First-principles data

A Nb atom occupying a Ti lattice site in Ta2TiMoC2 [P3m1, no. 156] (sublattice concentration 1/4) was studied in r²SCAN, where its substitution energy equals 0.13 eV.
The (110) surface of WMo [Cmme] (6.4 Å film) was studied in EAM (force field), where its surface energy equals 2.77 J/m².
Within PBE, the (11-20) surface plane of NbP (niobium phosphide) [P-6m2, no. 187] (11.6 Å thick) is found to have a work function of 4.04 eV.
A Bi atom occupying a Sn lattice site (next to 3 S and 3 Se) in SnSSe [Cm, no. 8] (with 12.5% bismuth) was studied in HSEsol, where its calculated gap between filled and empty levels equals 0.000 eV.
Within rev-vdW-DF2, a neutral Sn vacancy (next to 4 Ge) in ordered Sn0.3Ge0.3Si0.4 [Cm, no. 8] (supercell size: 30 atoms, reference: pure elements) (remark: doubtful: it includes the strain energy of another functional's geometry) is found to have a formation energy of 0.46 eV.
A Fe atom occupying a Ti lattice site in ordered Zr0.5Ti0.5S2 [Pmmn, no. 59] (sublattice concentration 1/4) was studied in PBE, where its net spin moment of the cell equals 4 μB and its largest spin moment on one atom equals 2.799 μB.
The (100) surface plane of Bi2NbVO8 [I-4m2, no. 119] (3.7 Å thick) was studied in LDA+U (remark: doubtful: it includes the strain energy of another functional's geometry), where its surface energy equals 0.57 J/m².
Within HSE03, a sheet of I-copper tungsten sulfide (1-layer slab) is found to have a calculated band gap of 2.31 eV. Experiment gives Cu2WS4 (I-42m) an optical gap of 2.1 eV (roughly, at an unstated temperature, by diffuse reflectance, on a powder).
Within RPBE, the (110) surface plane of Si (silicon) [Ia-3, no. 206] (hydrogen-terminated film, 14.1 Å thick) (remark: doubtful: it includes the strain energy of another functional's geometry) is found to have a surface energy relative to the bulk and H2 molecules of 0.139 J/m².
A neutral S vacancy (next to 3 Sn) in HfSn3S8 [R-3m, no. 166] (24-atom supercell) was studied in PBE, where its calculated widest gap near the Fermi level equals 0.396 eV and its calculated gap between filled and empty levels equals 0.396 eV.
ScCu3In2O6 [C2/m, no. 12] was studied in r2SCAN+D3(BJ)-ATM, where its volume equals 13.3 Å³ per atom.
Within PBEsol, the (10-10) surface plane of WN (tungsten mononitride) [P63mc, no. 186] (5.0 Å thick) is found to have a mean distance to the nearest neighbour of 1.913 Å, a distance between the film's outermost nuclei of 3.446 Å and a shortest distance between two atoms of 1.913 Å.
An I atom occupying a Se lattice site in PdTeSe [P3m1, no. 156] (sublattice concentration 1/9) was studied in optB88-vdW, where its density of states within about 0.4 eV of the Fermi level equals 0.485 states/eV per atom.
Within r²SCAN, a sheet of Al7GaTe2Se2S4 is found to have an energy of mixing from Al4TeSeS2 and Ga4TeSeS2 as such sheets of -12.04 meV/atom.
Within PBE, a neutral P vacancy (site 2 of 2) in ordered GaP0.75As0.25 [P-4m2, no. 115] (32-atom supercell) is found to have a net spin moment of the cell of 0.917 μB and a largest spin moment on one atom of 0.070 μB.
Within PBEsol, alpha-NaAlO2 [R-3m] is found to have a lattice constant a of 2.873 Å and a lattice constant c of 15.90 Å. In the lab, NaAlO2 (R-3m) shows a = 2.868, c = 15.88 Å (α-NaFeO2 type, high-pressure form, synthesised at 110 kbar and 900 C).